GGA-PBEsol gives HgCdSeTe (Pmm2, #25) (constrained to the HgZnSeTe lattice) (remark: without LO-TO splitting) a highest zone-center phonon frequency of 211 cm⁻¹.
GGA-PBEsol predicts that a two-dimensional structure of SnYSbTe<sub>4</sub> has a hole mass (harmonic mean over directions) of 0.214 m_e.
In the lab, unstrained LaNiSi (I41md) shows a band gap of 0 eV (a metal, no gap). r2SCAN+rVV10 gives LaNiSi (I4<sub>1</sub>md, #109) ((001) plane strained biaxially by -3%, remaining dimensions unchanged) a computed band gap of 0.00 eV.
PET-OMat-S (machine-learned potential) gives Ir<sub>2</sub>Pt<sub>2</sub>GeSi<sub>3</sub> (Pm, #6) a lowest optical phonon at the zone centre (negative if imaginary) of 54.76 cm⁻¹.
HSE06@PBE gives In<sub>2</sub>Ga<sub>4</sub>P<sub>5</sub>As (Cm, #8) (-2.4% [100] uniaxial strain) a computed smallest direct gap of 1.491 eV.
GGA-PBE gives MgZnF4 (P-421m) (+3% biaxial strain in the (001) plane) a computed smallest direct gap of 4.788 eV.
PET-OMAD-S (machine-learned potential) predicts that WAlN<sub>2</sub> (P3m1, #156) (remark: without LO-TO splitting) has a highest zone-center phonon frequency of 844 cm⁻¹.
In experiments on ZrO2 (tetragonal, P42/nmc), the smallest direct gap is 5.87 eV (film, nanostructure, 5 nm layers in Al2O3 nanolaminate, Al2O3 absorption subtracted, optical transmission and reflection). revPBE gives ZrO<sub>2</sub> (zirconia) (P4<sub>2</sub>/nmc, #137) a computed smallest direct gap of 4.142 eV.
r²SCAN gives NbMoGe<sub>2</sub>Si<sub>2</sub> (Pm, #6) (+0.75% (001) biaxial strain) a volume of 15.7 Å³ per atom.
GGA-PBEsol predicts that Ge<sub>2</sub>SiC (Cm, #8) has a formation energy of 0.46 eV per atom.
PET-MAD-S 1.6+D3(BJ) (machine-learned potential) gives Ga<sub>8</sub>As<sub>7</sub>P (P3m1, #156) ((0001) plane strained biaxially by -2.4%, remaining dimensions unchanged) (remark: without LO-TO splitting) a highest zone-center phonon frequency of 378 cm⁻¹.
r²SCAN gives Sr2MnO4 (I4/mmm) (-1% uniaxial strain along [110]) a mean transverse strain of 0.224 %.